crystal & space group & system & theory & remark & E_vac − E_CBM [eV] & experiment \\
\hline
MgCdZn2S4 (11-20) & P3m1, #156 & 5.9 Å thin film & PBEsol & - & 3.59 & - \\
Bi2OS2 & - & neutral vacancy on the oxygen sublattice in a sheet, 20 atoms per supercell & PBE & - & 4.27 & - \\
ordered GaTe0.5Se0.5 & Cm, #8 & atomically thin sheet, 1 ML & HSE06@PBE & doubtful & 3.57 & - \\
hexagonal Lu2O3 (0001) & - & 17.3 Å thin film & PBE & - & 2.67 & Lu2O3 (Ia-3): electron affinity = 2 eV \\
Al2NP & P-4m2 & (100) surface, 16.0 Å film & PBEsol & - & 4.21 & - \\
InGaSSe & R3m, #160 & atomically thin sheet, 3 ML & LDA & doubtful & 5.38 & - \\
Al2Si2O7 & - & thin film exposing the (001) face, with a thickness of about 9 Å, orientation given in the ordered crystal's own axes & HSE06 & - & 1.70 & - \\
GeBiGaSe4 & - & sheet & PBE & - & 4.77 & - \\
orthorhombic ZnSiN2 (100) & - & 13.1 Å thin film & LDA & - & 3.41 & - \\
ordered Ge0.5Si0.5O2 (100) & Cmmm, #65 & 9.1 Å thin film & PBEsol & - & 5.30 & - \\
anatase TiO2 (110) & - & 4.0 Å thin film & PBEsol & - & 4.12 & TiO2 (anatase, I41/amd): electron affinity = 3.9 eV \\
CdZnSeTe (11-20) & R3m, #160 & 4.3 Å thin film & PBEsol & - & 3.48 & - \\
Sn2GeZnO4 & Pm, #6 & atomically thin sheet, 2 ML & r²SCAN+rVV10 & doubtful & 2.68 & - \\
chalcopyrite AgGaS2 (110) & - & 8.2 Å thin film & r²SCAN & - & 4.05 & - \\
Sb2Te3 & R-3m & sheet, 1 layer & PBE+D3(BJ) & - & 4.14 & - \\
GaAlPSb (11-20) & P3m1, #156 & 4.1 Å thin film & PBE+D3(BJ) & - & 3.85 & - \\
CdHgSSe (11-20) & R3m, #160 & 8.6 Å thin film & PBE & - & 4.66 & - \\
NaNbCl6 & P21/c, #14 & atomically thin sheet, 1 ML & PBE & - & 5.39 & - \\
MgCdI4 & C2/m & sheet, 2 layers & PBE0@PBE & - & 3.31 & - \\
ordered Sb2Te2.5Se0.5 & - & atomically thin sheet & HSE06@PBE & doubtful & 3.93 & - \\
TaVO5 (010) & P21/m, #11 & 9.3 Å thin film & r²SCAN & - & 5.21 & - \\
CaBe2As2 (11-20) & P-3m1, #164 & 5.8 Å thin film & r²SCAN & - & 3.23 & - \\
LiSbSe2 & - & atomically thin sheet, +1% in-plane biaxial strain & PBEsol & - & 4.62 & - \\
2H-WS2 & - & atomically thin sheet, 1 ML & HSE06@PBE & - & 3.45 & WS2 (R3m): electron affinity = 3.62 eV (film, 1 layer, inverse photoemission with UPS) \\